CdMnTe2 (space group Cm), +1.5% biaxial strain in the (001) plane
functional: PBEsol0
remark: doubtful: the step to a band edge, which was taken from another method's bands, may not hold here
calculated band gap: 2.67 eV
expt.: unstrained CdMnTe2 (alloy, F-43m): band gap = 2.2 eV (293 K, optical absorption edge)

InS (space group #58)
functional: HSE06@PBE
calculated band gap: 2.21 eV
expt.: band gap = 2.07 eV (β, orthorhombic, indirect)

alpha-MgSO4
functional: SCAN
calculated band gap: 6.55 eV

InB5P6 (space group P-62m), at 2 GPa
functional: HSE06@PBE
remark: doubtful: the step to a band edge, which was taken from another method's bands, may not hold here
calculated band gap: 0.52 eV

MgTiO3 (space group #99)
functional: PBEsol+U
calculated band gap: 2.87 eV
expt.: MgTiO3 (R-3): band gap = 3.7 eV (298 K)

Ga6P5As (space group Pmm2), +0.8% biaxial strain in the (100) plane
functional: HSE06@PBE
calculated band gap: 1.92 eV

Bi2Sb4Te9, sheet
functional: rSCAN
calculated band gap: 0.92 eV

Y2MnCoPb2 (space group #115)
functional: PBEsol
calculated band gap: 0.00 eV

half-Heusler ScAuSn, [001] axis strained uniaxially by +1.5%
functional: PBEsol
remark: doubtful: the gap is so narrow that the bands may be crossed or inverted
calculated band gap: 0.13 eV

VNbO4 (space group #8)
functional: r2SCAN
calculated band gap: 0.00 eV

Ta2O5 (space group #65)
functional: HSE06@PBE
calculated band gap: 3.97 eV
expt.: Ta2O5 (phase not stated): band gap = 4.0 eV (n-type)

In3PAs2 (space group #5), ordered C2 structure with 50% unlike-atom pairs
functional: PBE0
calculated band gap: 1.30 eV
expt.: In3PAs2 (alloy, F-43m): band gap = 0.7 eV (0 K, transmission edge and photoluminescence)

W2IrPt (space group #25), under biaxial strain of -1.5% in the (100) plane
functional: r2SCAN
calculated band gap: 0.00 eV

tausonite (SrTiO3), under biaxial strain of +1% in the (001) plane
functional: HSE06
calculated band gap: 3.13 eV
expt.: unstrained SrTiO3 (Pm-3m): band gap = 3.2 eV (bulk)

B1 MgS
functional: r2SCAN
calculated band gap: 3.45 eV

ordered Si0.5Ge0.25Sn0.25 (space group #115), [001] axis strained uniaxially by -1%
functional: HSE06@PBE
calculated band gap: 0.72 eV

BeZnSe2 (space group #156), [1-100]–[0001] shear strain: +4.5%
functional: GW (G0W0 from PBE)
calculated band gap: 3.47 eV

Au2PbSnO4 (space group #164)
functional: PBEsol
calculated band gap: 0.00 eV

MoS2, 2D form, +1% uniaxial strain along the shortest lattice vector, other dimensions fixed
functional: PBE0@PBE
calculated band gap: 2.76 eV

TiPtS2Se2 (space group #10)
functional: PBE+D3(BJ)
remark: doubtful: the gap is so narrow that the bands may be crossed or inverted
calculated band gap: 0.10 eV

ZnTiTeO6 (space group #8)
functional: LDA
calculated band gap: 1.63 eV

WNbO4 (space group #65), at 4 GPa
functional: PBE
calculated band gap: 0.00 eV

1T-HfSe2
functional: GW (G0W0 from PBE)
calculated band gap: 0.94 eV
expt.: band gap = 1.13 eV (n-type)

Cd2SSe (space group P3m1), +1.5% uniaxial strain along [0001], other dimensions held
functional: PBE
calculated band gap: 0.61 eV

PdAu2In3 (space group R3m), +1.5% biaxial strain in the (0001) plane, other dimensions held
functional: PBE
calculated band gap: 0.00 eV

Sb2SSeTe (space group #160), under biaxial strain of -0.75% in the (0001) plane
functional: PBE0
remark: doubtful: the step to a band edge, which was taken from another method's bands, may not hold here
calculated band gap: 0.86 eV

ordered W0.75Mo0.25Fe2 (space group #156), under biaxial strain of -1% in the (10-10) plane
functional: PBE
remark: doubtful
calculated band gap: 0.00 eV

ordered Ta0.375Nb0.625N (space group #156), under biaxial strain of -2.4% in the (0001) plane
functional: PBE
calculated band gap: 0.00 eV

ordered Sr0.5Ca0.5 (space group #166)
functional: PBEsol
calculated band gap: 0.00 eV

WSnS4 (space group P-6m2)
functional: HSE06
calculated band gap: 0.52 eV

Ti4Co7Ge3Si3 (space group R3m), at 8 GPa
functional: vdW-DF-cx
calculated band gap: 0.00 eV

ordered Mg0.5Zn0.5Se (space group #156), [0001] axis strained uniaxially by +1.5%
functional: GLLB-SC
calculated band gap: 2.92 eV